## hexagonal Nb3MnSe6 [P6_322]
DFT-PBEsol results
calculated band gap: 0.0 eV

## tetragonal YSc2InN4 [I-4m2], uniaxial strain ε = -2% along [001]
DFT (LDA) results
volume: 12 Å³ per atom

## TiSSe, 2D form, uniaxial strain of +1.2% in the sheet plane, transverse to the shortest primitive vector
DFT-PBEsol results
transverse strain in the plane: -0.259 %

## ZrNbO4 [P21]
DFT-PBE results
remark: doubtful: it includes the strain energy of another functional's geometry
energy of formation: -2.9 eV per atom

## trigonal Li3LaBi2 [P-3m1], (0001) biaxial strain, ε = -1%
PBE+D3(BJ) results
energy relative to the unstrained cell: 1.268 meV/atom
mean in-plane stress, positive in tension: -1.075 GPa

## trigonal TaWCN [P3m1]
DFT-r2SCAN results
energy of formation: -0.5 eV per atom

## orthorhombic GeSnO3 [Amm2]
DFT-PBEsol results
calculated band gap: 0.9 eV

## beta-quartz SiO2, (0001) biaxial strain, ε = +4.5%
PET-OMat-S (machine-learned potential) results
remark: without LO-TO splitting
top optical phonon: 1111 cm⁻¹
measured: unstrained SiO2 (P42/mnm): highest zone-centre phonon = 966.2 cm⁻¹ (Raman)